PtNi7 (P-6m2) (+0.5% uniaxial strain along [11-20]) was studied in DFT (PBEsol), where its a equals 5.003 Å, its unit cell dimension c equals 4.090 Å, its mass density equals 11.31 g/cm3, its mean distance to the closest neighbouring atom equals 2.475 Å, its shortest Pt–X distance (X in the first shell) equals 2.501 Å and its maximum distance from Pt to its first-shell neighbors equals 2.527 Å.
Na2GeSSe2 (Cmc21) was studied in r2SCAN meta-GGA, where its hole eff. mass (directional harmonic avg.) equals 1.141 m0 and its 50th-percentile optical transition energy equals 6.239 eV.
Within PET-OMat-S (machine-learned potential), Mn4Ru8SbAs3 (Pm-3m) (uniaxial [001] strain of -2.25%) is found to have a cell volume per atom of 14 Å3/atom.
Ca2HfNb3Ir4 (C222) was studied in vdW-DF-cx (remark: doubtful: it includes the strain energy of another functional's geometry), where its enthalpy of formation equals -0.5 eV/atom.
Cd2AlIn3O8 (R-3m) was studied in PBEsol+D3(BJ) (remark: doubtful: it includes the strain energy of another functional's geometry), where its enthalpy of formation equals -1.8 eV/atom.
Within HSE06 hybrid DFT, Na2TlInBr4 (Imma) is found to have a cell volume per atom of 32 Å3/atom.
Within DFT (PBEsol), Ca2IrZnC (P4/mmm) (at 10 GPa) is found to have a cell volume per atom of 17 Å3/atom.
ScSiSe3 (R-3) was studied in HSE06+D3, where its a equals 6.473 Å, its unit cell dimension c equals 20.57 Å, its mass density equals 4.138 g/cm3 and its mean distance to the closest neighbouring atom equals 2.364 Å.
ScC2 (C2/m) was studied in HSE06 hybrid DFT, where its computed Eg equals 0.0 eV.
Cd2BO3F (R-3c) was studied in PET-OMat-S (machine-learned potential), where its cell volume per atom equals 21 Å3/atom.
Within HSE06 hybrid DFT, TiNiCu4Al2 (Pmmm) (-1% isotropic strain within the (010) plane) is found to have a cell volume per atom of 13 Å3/atom.
C22H12Se4 (P-1) (at the lattice parameters of C22H12S4) was studied in r2SCAN+D3(BJ), where its mean distance to the closest neighbouring atom equals 1.246 Å and its average of the 2 shortest interatomic distances from the Se site equals 1.888 Å.
ZrSi3C4 (Amm2) was studied in revTPSS, where its electron effective mass m* equals 0.44 m0.
Within SevenNet-l3i5+D3(BJ) (machine-learned potential), C6Cl4O2 (P21/c) (at 4.5 GPa) is found to have a cell volume per atom of 14 Å3/atom. In the lab, C6Cl4O2 (P21/c) at ambient pressure shows a volume of 16.71 Å³/atom (123 K, diffraction).
Within DFT (PBEsol), W5Rh (P4/mmm) is found to have a density of states N(E) averaged over approximately EF ± 0.2 eV of 1.051 states/eV per atom, a Voigt–Reuss–Hill shear modulus of 98.27 GPa, a VRH-averaged elastic modulus E of 266.6 GPa, an elastic tensor component C11 of 418.2 GPa, an elastic tensor component C12 of 259.2 GPa and an elastic tensor component C13 of 263.1 GPa.
Ca2CoAlO6 (C2/m) (at the lattice parameters of Ca2IrAlO6) was studied in HSEsol (remark: doubtful: the run may have ended in a false, metastable or unconverged electronic or spin state), where its computed Eg equals 0.0 eV.